DFT results

formula & space group & case & experiment & functional & remark & result \\
\hline
Ti$_{2}$Mo$_{2}$CN & Imm2 & (010) face, thickness t = 8.4 Å & - & PBEsol & - & work function 3.91 eV \\
HfVMnSi$_{2}$ & C2/m & - & - & PBEsol & - & Poisson's ratio (Hill average) 0.300; longitudinal speed of sound in a polycrystal 5.945 km/s; transverse speed of sound in a polycrystal 3.175 km/s; elastic Debye temperature 436.6 K \\
trigonal Se & P3121 & Mo substituting for Se, 5.56% Mo & - & r2SCAN+rVV10 & - & lattice constant c 5.017 Å; mean distance from the doped site to its 2 nearest neighbours 2.466 Å; change in volume per atom -6.764 % \\
Ti2ZrS3Se3 & R3 & - & - & HSE06+D3 & - & calculated band gap 0.58 eV \\
HfTiSiGeO$_{8}$ & Imm2 & - & - & SevenNet-0 (machine-learned potential) & - & highest zone-centre vibration of the computed cell 833.2 cm⁻¹ \\
Rb$_{2}$LiAs & Cmcm & (010) face, thickness t = 12.3 Å & - & PBEsol & doubtful & work function 2.61 eV \\
InGa5Se5S & Cm & sheet, 2 layers & - & LDA & - & calculated band gap 1.29 eV \\
Nb$_{11}$Mo & Cmmm & (010) face, thickness t = 13.8 Å & - & r2SCAN & - & surface energy 2.25 J/m² \\
Cr$_{4}$Al$_{3}$ & I4/mmm & - & - & PBEsol+DMFT & - & largest lasting moment of a d shell in the paramagnet 0.370 μB; largest instantaneous moment of a d shell 1.996 μB \\
TiTaB$_{3}$ & Cmcm & - & - & SCAN+rVV10 & - & density of states within about 0.2 eV of the Fermi level 0.153 states/eV per atom \\
ReB2-type RuB2 & P63/mmc & (11-20) surface, 8.7 Å film & bulk RuB2 (orthorhombic layered, puckered boron honeycomb, Pmmn): band gap 0 eV (metallic, no gap) & r2SCAN & - & calculated band gap 0.00 eV \\
ScAgTiSeS3 & C2/m & - & - & HSE06 & doubtful: it includes the strain energy of another functional's geometry & energy of mixing from ScAgTiS4 and ScAgTiSe4 in the Imma structure 10.98 meV/atom \\
CaMg2Au2 & I4/mmm & - & - & r2SCAN & - & lattice constant a 4.241 Å; lattice constant c 12.36 Å \\
MgTi2Pt2CuZn2 & P-4m2 & neutral Pt vacancy (8-fold site), 32-atom cell & - & WC & - & density of states within about 0.4 eV of the Fermi level 0.594 states/eV per atom \\
Ga8P7As & P3m1 & neutral P vacancy (site 6 of 7), 48-atom cell, from the pure elements & - & PBEsol & doubtful & formation energy 3.40 eV \\
copper diselenide (CuSe$_{2}$) & P6$_{3}$/mmc & - & CuSe2 (phase not stated): formation enthalpy -41.2 kJ/mol (298 K) & LDA & doubtful: it includes the strain energy of another functional's geometry & formation energy -0.07 eV per atom \\
V$_{2}$W & P6$_{3}$/mmc & neutral vanadium monovacancy (v$_{V}$) (site 2 of 2), supercell of 36 atoms, under vanadium-rich conditions & - & r2SCAN+D3(BJ) & - & formation energy 2.79 eV \\
VW$_{3}$Rh$_{8}$ & C2/m & - & - & PBEsol+DMFT & - & calculated band gap 0.00 eV \\
SrMg$_{2}$As$_{2}$ & P$\bar{3}$m1 & (11$\bar{2}$0) face, thickness t = 17.6 Å & - & HSE06 & - & electron affinity 2.67 eV \\
silicon(IV) oxide (SiO$_{2}$) & P6$_{3}$22 & - & SiO2 (α-quartz, P3121): band gap 8.9 eV & HSE06 & - & calculated widest gap near the Fermi level 7.341 eV; calculated gap between filled and empty levels 7.341 eV \\
HfSbTe & Immm & (100) face, thickness t = 9.6 Å & - & r2SCAN+rVV10 & doubtful: it includes the strain energy of another functional's geometry & surface energy 1.26 J/m² \\
CaRh$_{3}$Ga$_{2}$ & P6/mmm & - & - & SCAN+rVV10 & - & density of states within about 0.4 eV of the Fermi level 0.554 states/eV per atom \\
Ir$_{2}$Si & Pnma & (100) face, thickness t = 7.9 Å & - & r2SCAN & - & surface energy 2.51 J/m² \\
Ta2WMoSe8 & P3m1 & S substituting for Se (site 1 of 8), 1 in 24 & - & HSE06+D3(BJ) & - & substitution energy -0.58 eV \\
Pd$_{6}$CuIn & P4/mmm & - & - & HISS & doubtful: it relaxed to a cell whose proportions differ from the given one's by over 8% & density of states within about 0.4 eV of the Fermi level 0.509 states/eV per atom \\
PdGa$_{3}$Sn & P2$_{1}$/m & (010) face, thickness t = 5.8 Å & - & HSEsol & - & work function 4.49 eV \\
Ag$_{2}$MnCr$_{2}$S$_{6}$ & C2/m & (010) face, thickness t = 15.4 Å & - & PET-OMat-S (machine-learned potential) & - & surface energy 0.49 J/m² \\
Cs$_{2}$BaSn$_{2}$Te$_{4}$ & C2/m & neutral cesium monovacancy (V$_{Cs}$), 27-atom host supercell & - & HSE06 & - & calculated widest gap near the Fermi level 1.016 eV; calculated gap between filled and empty levels 0.000 eV \\
lithium borocarbide (LiBC) & P$\bar{6}$m2 & - & - & HSE06 & - & calculated band gap 0.00 eV \\
Zr3IrRhAuZn3 & P3 & In substituting for Ir, 1 in 6 & - & HSE06 & doubtful: it includes the strain energy of another functional's geometry & substitution energy 1.54 eV \\
manganese mononitride (MnN) & I4/mmm & - & MnN (θ, tetragonally distorted rocksalt, I4/mmm): ordered moment 3.3 μB (for Mn, 298 K, neutron powder diffraction) & MS-B86bl & - & density of states within about 0.4 eV of the Fermi level 0.342 states/eV per atom; largest spin moment on one atom 3.263 μB \\
LiTiTe$_{2}$ & P$\bar{3}$m1 & (11$\bar{2}$0) face, thickness t = 9.7 Å & - & r2SCAN & - & work function 4.66 eV \\